Calculated properties

Mn2FeSn (space group F-43m) / optB88-vdW / net magnetic moment μ 1.81 Bohr magnetons per atom; vs expt.: Mn2FeSn (alloy, P63/mmc): saturation moment per atom = 1.045 μB (5 K, neutron powder diffraction)
MgSiAs2 (magnesium silicon arsenide) (space group Cm) / r²SCAN / harmonic mean of the directional hole effective masses 0.586 m_0
La3RhZn2 (space group P4/mmm) / r²SCAN / unit cell dimension a 3.693 Å / lattice constant c 11.13 Å / D_calc 7.119 g/cm³ / mean distance to the closest neighbouring atom 3.160 Å / average distance from La to its 8 nearest neighbors 3.204 Å
TiNbMoCu (space group F-43m), -1% biaxial strain parallel to (001) / HSE / V/N 15.4 Å3/atom